Pb2BiNbO6 (space group Amm2, no. 38), +1% uniaxial strain along [001]; CHGNet 0.3.0 (machine-learned potential); volume: 18.6 Å³ per atom
MgI2 (space group R-3m, no. 166); PET-MAD-S 1.6+D3(BJ) (machine-learned potential); volume: 33.9 Å³ per atom [experimental value: MgI2 (P-3m1): volume 34.18 Å³/atom (150 K, diffraction)]